Calculated properties

## cubic aluminum antimonide, (110)-oriented surface, 8.7 Å thick film
RPBE results
calculated lowest direct band-gap energy E$_{dir}$: 1.266 eV
experiment: bulk AlSb (F-43m): smallest direct gap = 2.27 eV (300 K)

## KYF$_4$ (potassium yttrium tetrafluoride), (11$\bar{2}$0)-oriented film, roughly 8 angstroms thick, using the ordered phase's crystallographic axes, outermost potassium atoms replaced by cesium
PBE results
average nearest-neighbor distance: 2.285 Å
geometric thickness (center to center of the outermost atoms): 7.209 Å
distance from a substituted site to the nearest host atom in the film: 2.971 Å

## CHf$_2$N [P$\bar{3}$m1], $\mathrm{Ti_{Hf}}$ defect, substituted fraction x = 1/18
r²SCAN results
substitution energy: 0.44 eV

## ZrTiS2Se2 [P3m1], As substituting for S (next to 3 Ti), 1 in 8
MACE-MPA-0+D3(BJ) (machine-learned potential) results
substitution energy: 1.82 eV

## PbSnSTe [R3m], neutral Te vacancy, 28-atom cell
PBEsol results
calculated largest gap near E$_F$: 0.425 eV
calculated occupied-unoccupied gap: 0.000 eV

## NiSnTi$_2$ [Ama2]
MACE-MPA-0 (machine-learned potential) results
formation energy from the elements: -0.29 eV/atom

## CuPt-ordered In$_{0.5}$Ga$_{0.5}$Sb, (11$\bar{2}$0)-oriented surface, 8.9 Å thick film
HSE06 results
electron affinity (EA): 3.68 eV

## In2BiTe3 [P-3m1], (10-10) surface, 3.8 Å film
PBEsol results
surface energy σ: 0.43 J/m²

## ordered TiGa$_{0.5}$Al$_{0.5}$ [Pmmm], (110)-oriented surface, 11.6 Å thick film
PBE results
DOS within ~0.2 eV of E$_F$: 1.105 states/eV per atom

## SrCu4As2 [R-3m], neutral Sr vacancy, 28-atom cell, from the pure elements
r²SCAN+rVV10 results
defect formation energy: 3.18 eV

## ZnSnP$_2$ (zinc tin phosphide) [P$\bar{4}$m2], $\mathrm{Te_{P}}$ defect, substituted fraction x = 1/16
SevenNet-l3i5 (machine-learned potential) results
substitution energy: -0.13 eV

## NbO$_4$V [I4$_1$md], (110)-oriented surface, 7.0 Å thick film
PBEsol results
magnetic moment: 0.22 Bohr magnetons per atom

## hexagonal close-packed potassium, (0001)-oriented surface, 15.6 Å thick film
PBE results
DOS within ~0.2 eV of E$_F$: 0.827 states/eV per atom

## Ga$_3$InS$_3$Se [P3m1], neutral $\mathrm{Cu_{i}}$ defect, 32-atom supercell, referenced to the pure elements
PBE+D3 results
remark: doubtful: it includes the strain energy of another functional's geometry
defect formation energy: 1.69 eV

## Ga2AsSb [P3m1], (11-20) surface, 6.3 Å film
vdW-DF2 results
remark: doubtful: it includes the strain energy of another functional's geometry
surface energy σ: 0.36 J/m²

## HfSiO$_4$ (hafnium silicate) [F$\bar{4}$3m], (110)-oriented surface, 8.7 Å thick film
PBE0@PBE results
calculated lowest direct band-gap energy E$_{dir}$: 3.300 eV

## Ag$_3$Au [P6$_3$/mmc]
revPBE results
DOS within ~0.2 eV of E$_F$: 0.295 states/eV per atom

## ZnCl$_2$ (zinc chloride) [R$\bar{3}$m], two-dimensional (2D) nanosheet, 2-layer stack
RPBE+D3+U results
ionisation energy: 7.89 eV

## cotunnite-type calcium fluoride
r²SCAN results
V/N: 12.3 Å³ per atom
experiment: CaF2 (Fm-3m): volume = 13.50 Å³/atom (100 K, diffraction)

## Hf2S3Se, neutral S vacancy (site 1 of 3) in a sheet, 36-atom cell
LDA results
work function Φ: 5.07 eV

## GeSc$_2$Se$_4$ [I$\bar{4}$m2]
PET-OMAD-S (machine-learned potential) results
formation energy from the elements: -1.22 eV/atom

## zinc-blende scandium nitride, neutral $\mathrm{v_{Sc}}$ defect, supercell of 32 atoms
PBE results
remark: doubtful
total spin magnetic moment of the cell: 3 μ_B

## Al$_3$Cu$_4$ [R$\bar{3}$m]
PBEsol results
lowest q = 0 optical phonon frequency ν$_{opt}$ (minus sign if imaginary): 61.43 1/cm

## tetradymite-type Sb2SeTe2 [R-3m], Bi substituting for Te, 1 in 14
PBE+D3(BJ) results
cell length a: 4.178 Å
length of lattice vector c: 29.41 Å
average distance from the dopant site to its 3 nearest neighbors: 3.014 Å
change in cell volume per atom: -0.023 %